[r2SCAN+rVV10] orthorhombic InHg5Ca2 (No. 59): crystal density = 10.33 g/cm³, E_hull (compound itself excluded from the hull) = 13 meV per atom, E_coh per atom = 1.79 eV per atom, DOS at the Fermi level = 0.40 per eV per atom
[r2SCAN meta-GGA] Rh3GaAs2 (P21/m), (001) surface: molecular CH4 adsorption energy (DFT, r2SCAN) = -0.07 eV
[r2SCAN+U, with faces that a learned potential relaxed and DFT didn't] rhombohedral Pt3Co2O8 (No. 166): 5 nm particle formation energy from slabs optimized with a machine learning potential rather than DFT = -0.707 eV per atom
[DFT (PBEsol)] rock salt TiN: G-modulus = 203 GPa, Young's modulus = 497 GPa; vs lab value: shear modulus = 192 GPa (cubic), Young's modulus = 440 GPa
[r2SCAN meta-GGA] orthorhombic MoO3 (No. 19), (011)-oriented surface, on: anion: H adsorption energy at an anion site = -0.53 eV
[HSE06 hybrid DFT] omeiite (OsAs2) (Pnnm): calculated band gap = 1.28 eV; vs lab value: optical gap = 0.9 eV (at 300 K, by optical reflection, on a polycrystal)
[r2SCAN meta-GGA] cubic SnCu3 (No. 221): ΔHf = 0.07 eV per atom; vs lab value: SnCu3 (ε): formation enthalpy = -31 kJ/mol (298 K)
[r2SCAN meta-GGA] cubic Ti4Cu3LaO12 (No. 204): B0 = 224 GPa